Calculations on Cs₅P₅Se₁₂ (P-4) with PBE+D3 yield a lattice parameter a of 13.812 Å and a lattice constant c of 7.534 Å. Experiment gives Cs5P5Se12 (P-4) a = 13.968, c = 7.546 Å (292 K, diffraction). With DFT-PBEsol, we obtain for MnWO4 (P2/c) a volume per atom of 11 Å^3/atom. When MnWO4 (P2/c) is measured, the volume is 11.50 Å³/atom (diffraction). With PBE+D3, we obtain for hcp thulium (P6₃/mmc) a polycrystalline shear modulus G of 32.9 GPa, an aggregate Young's modulus of 80.2 GPa, an isotropic Poisson ratio ν of 0.220, an elastic stiffness constant C11 of 92.0 GPa, an elastic stiffness constant C12 of 27.7 GPa and an elastic stiffness constant C13 of 23.3 GPa. As measured, it has a shear modulus of 30.4 GPa, a Young's modulus of 75.4 GPa (hexagonal, 298 K), a Poisson's ratio of 0.213 (hcp), a C11 of 92.5 GPa (ultrasonic velocities at room temperature) and a C12 of 33.5 GPa (ultrasonic velocities at room temperature). Calculations on orthorhombic lanthanum indium oxide (Pnma) with r²SCAN+D3 yield a volume per atom of 14 Å^3/atom. Experiment gives it a volume of 13.97 Å³/atom (295 K, diffraction). Calculations on zinc gallium oxide spinel with DFT-r2SCAN yield a bulk modulus K of 196 GPa. Measurements on it find a bulk modulus of 233 GPa (spinel). With HSE06, corrected for spin-orbit coupling, we obtain for monoclinic bismuth iron molybdate a formation energy of -1.5 eV/atom. With LAK, we obtain for yttrium hexaboride (YB₆) (Pm-3m) a formation energy of -0.4 eV/atom. With DFT (LDA), we obtain for LuNiSi3 (Cmmm) a lattice parameter a of 3.829 Å, a lattice parameter b of 20.533 Å and a lattice constant c of 3.819 Å. Calculations on aluminium nitride (AlN) (at the r2SCAN geometry) with QSGW yield a calculated E_gap of 7.2 eV. Experiment gives it a band gap of 6.2 eV (2H, direct). With PBE0, we obtain for cubic Laves phase LuFe₂ a m_spin(Lu) of 0.55 μ_B and a m_spin(Fe) of 3.00 μ_B. Experiment gives LuFe2 (Fd-3m) an ordered moment of 1.7 μB (for Fe, by neutron diffraction). Calculations on calcite-type vanadium(III) borate with r²SCAN+D3 yield a m_spin(V) of 1.59 μ_B. Calculations on L12 YbIn₃ with DFT-PBEsol yield a P-wave velocity of 3.29 km s⁻¹, a transverse elastic wave velocity of 1.92 km s⁻¹ and a θD of 221 K. With HSEsol, we obtain for D022 niobium trialuminide a volume per atom of 15 Å^3/atom. Calculations on V6O13 (C2/m) with vdW-DF2 yield a volume per atom of 12 Å^3/atom. When it is measured, the volume is 11.49 Å³/atom (diffraction). With BLYP, we obtain for HoFeO3 (Pnma) a lattice parameter a of 5.856 Å, a lattice parameter b of 7.529 Å and a lattice constant c of 5.291 Å. As measured, it has a = 5.591, b = 7.602, c = 5.278 Å (diffraction, on the paper's own axes). With BEEF-vdW, we obtain for kagome-staircase nickel orthovanadate a bulk modulus K of 121 GPa. As measured, it has a bulk modulus of 143 GPa (powder, high-pressure X-ray diffraction to 7.6 GPa). Calculations on tetragonal BiOCl (P4/nmm) with DFT-r2SCAN yield a formation energy of -1.4 eV/atom. In experiments on BiOCl (P4/nmm), the formation enthalpy is -87.3 kcal/mol (298 K). With AM05, we obtain for rhombohedral tetracesium lead hexabromide a formation energy of -1.6 eV/atom. With HISS, we obtain for cubic europium titanium oxide (at the r2SCAN geometry) a calculated lowest direct bandgap of 1.15 eV. With PBE0, we obtain for face-centered tetragonal indium metal a volume per atom of 26 Å^3/atom. Experimentally, it has a volume of 26.02 Å³/atom (diffraction). With DFT-HSE06, we obtain for alpha-lithium zinc orthophosphate a static dielectric constant ε0 of 6. With DD-RSH-CAM with spin-orbit coupling, we obtain for TlSe-type thallium indium selenide (after r2SCAN+rVV10 structural relaxation) a calculated lowest direct bandgap of 1.01 eV. In experiments on TlInSe2 (I4/mcm), the smallest direct gap is 1.36 eV (TlSe type, single crystal, forbidden direct transition fit, optical absorption). With B3LYP, we obtain for indium monophosphide (InP) a calculated E_gap of 1.3 eV. Experimentally, it has a band gap of 1.34 eV (zincblende, 298 K, direct). Calculations on La3Si2 (P4/mbm) with DFT-r2SCAN yield a formation energy of -0.7 eV/atom.